First-principles data

Task: estimate the r²SCAN result for cubic Au2CaIn (Fm-3m, cubic) (remark: without LO-TO splitting).
Answer: highest phonon wavenumber at q = 0 (without LO–TO splitting) 197 cm^-1

Experiment gives unstrained CeCuGe (P63/mmc) a saturation moment per atom of 0.4 μB (powder, 4.2 K, magnetization to 35 T extrapolated to zero field).
Task: estimate the HSE result for hexagonal CeCuGe (P6_3/mmc, hexagonal) (-0.8% biaxial strain in the (0001) plane).
Answer: net magnetization 0.34 μB per atom

Q: What does HSE06+D3(BJ) give for Mo3S3Se2Te (Cm)?
A: The formation energy per atom is -0.83 eV per atom.

Task: estimate the r2SCAN0 result for HgGa2SnAs4 (I-42m).
Answer: calculated lowest direct band-gap energy E_dir 0.892 eV

Task: estimate the PET-MAD-S 1.6 (machine-learned potential) result for tetragonal NbTiZn2 (P4/mmm, tetragonal).
Answer: lowest zone-center optical phonon frequency (negative if imaginary) 161.9 cm^-1

Task: estimate the r²SCAN result for monoclinic ordered MgBiS2I0.5Br0.5 (Cm, monoclinic).
Answer: mean clamped-ion dielectric constant 6.684 and directionally averaged long-wavelength refractive index 2.585

Task: estimate the SevenNet-l3i5 (machine-learned potential) result for trigonal C5Si3TiW (P3m1, trigonal).
Answer: lowest zone-center optical phonon frequency (negative if imaginary) 55.44 cm^-1

Task: estimate the PET-OMat-S (machine-learned potential) result for orthorhombic Mg3PbSSe3 (Pmm2, orthorhombic).
Answer: formation energy per atom -1.04 eV per atom

Q: What does GGA-PBEsol give for rhombohedral BeCd4SSe4 (R3m, rhombohedral) (remark: doubtful)?
A: The mean clamped-ion dielectric constant is 7.289 and the directionally averaged long-wavelength refractive index is 2.700.

Experimentally, MnN (θ, tetragonally distorted rocksalt, I4/mmm) has an ordered moment of 3.3 μB (for Mn, 298 K, neutron powder diffraction).
Q: What does GGA-PBEsol give for MnN (I4/mmm)?
A: The density of states within about 0.4 eV of the Fermi energy is 0.541 states/eV per atom and the maximum site-projected spin moment is 2.758 μB.

Task: estimate the r²SCAN result for orthorhombic ordered YSc0.5In0.5N2 (Pmm2, orthorhombic) (-2.4% uniaxial strain along [001]).
Answer: average volume per atom 13.2 Å³ per atom

Task: estimate the LDA result for Sc2ZrN3 (Immm) (-0.5% uniaxial strain along [010]).
Answer: calculated E_gap 0.00 eV